First-principles data

Compound, Symmetry, Case, Method, Remark, Calculated band gap [eV], experimental value
C18H10Cl2, "P-1, No. 2", -, rVV10, doubtful: the cell isn't fully relaxed, 1.12, -
InBi2Se4, "Pbam, No. 55", -, HSE06 hybrid DFT, -, 0.00, -
La5V2O12, "C2/m, No. 12", antiferromagnetic order between adjacent (110) planes, DFT (PBEsol), -, 0.48, -
KRhF6, "R-3, No. 148", +1% equibiaxial strain in (10-10), HSE06 hybrid DFT, "doubtful: the cells may differ in a second way, such as a distortion that only some of them made, so their differences needn't come from the stated change", 1.87, -
Hf2Zr2SSe7, "P3m1, No. 156", "biaxially strained by +3% in the (0001) plane, cell otherwise fixed", DFT-LDA, -, 0.50, -
Y4SnSbS2, P2/m, -0.8% biaxial strain in the (010) plane, r2SCAN meta-GGA, -, 0.00, -
Pb4ZnSeTe4, "R3m, No. 160", -, HSEsol, -, 0.51, -
CS14, "R-3m, No. 166", 0.5 GPa, TASK, -, 3.24, -
Mo3C2, Cmcm, on the lattice of Fe3C2, rev-vdW-DF2, -, 0.00, "unstrained Mo3C2 (complex hexagonal, P63/mmc): band gap = 0 eV (a metal, no gap)"
K2NaHfOF5, "I4mm, No. 107", -, LDA+U, -, 4.54, -
SnO2, "I4/m, No. 87", in the PbO2 lattice, r2SCAN meta-GGA, -, 1.27, "unstrained SnO2 (rutile, P42/mnm): band gap = 3.5 eV"
Co2Pt3Ni2, "I4mm, No. 107", +2.4% [110] uniaxial strain, HSE06 hybrid DFT, -, 0.00, -
Ba2CuPd3Zn4, "C222, No. 21", -, rVV10, -, 0.00, -
Ta2CrAg, "P4/mmm, No. 123", -, HSE12s, -, 0.00, -
GeH2ClI, "Pna21, No. 33", 8 GPa, r2SCAN meta-GGA, -, 3.48, -
NaAg2VS3Se, "Cm, No. 8", -, HSE06 hybrid DFT, -, 1.70, -
In6S7, "P21/m, No. 11", -0.8% [010] uniaxial strain, DFT (PBEsol), doubtful: the gap is so narrow that the bands may be crossed or inverted, 0.07, unstrained In6S7 (P21/m): band gap = 0.93 eV (optical band-edge spectroscopy)
MgCdZn2S4, "I-4m2, No. 119", -, TASK, -, 1.07, -
PuPt, Cmcm, -, HSE06 hybrid DFT, -, 0.00, -
Cu3IrAl8, Pm-3m, -, r2SCAN+SOC, -, 0.00, -
CIN, "R3m, No. 160", -, HISS+SOC, -, 6.01, -
Li2AgAsI6, "R-3, No. 148", 6 GPa, HSE06 hybrid DFT, -, 2.53, -
Bi3AsS2Te4, "R3m, No. 160", -, r2SCAN+D3(BJ), -, 0.43, -
Be2F3I, Cm, "+1.5% uniaxial strain along [010], other dimensions held", DD-RSH-CAM, -, 8.45, -
Ba3As2O8, "R-3m, No. 166", in the Ba3Nb2O8 lattice, HSE12s, -, 6.12, -
Co6Sn5Al, "Cmmm, No. 65", in the Co6Ga5Al lattice, r2SCAN+rVV10, -, 0.00, -
hexagonal close-packed Ar, -, -, r2SCAN+D3(BJ), -, 9.58, Ar (solid): band gap = 14.2 eV (between occupied and unoccupied single-particle bands)
cabriite (Pd2CuSn), -, 4 GPa, DFT-LDA, -, 0.00, -
Ta3Ti3WIr5, Cmm2, at 5 GPa, r2SCAN meta-GGA, -, 0.00, -
Fe3Co3Pt2, "Pmm2, No. 25", -, PBEsol+DMFT, -, 0.00, -
Ag2HgSnS2Te2, "Fmm2, No. 42", -, DFT-LDA, -, 0.00, -
Na2SnMoN4, "I-4, No. 82", -, HSE06 hybrid DFT, -, 2.73, -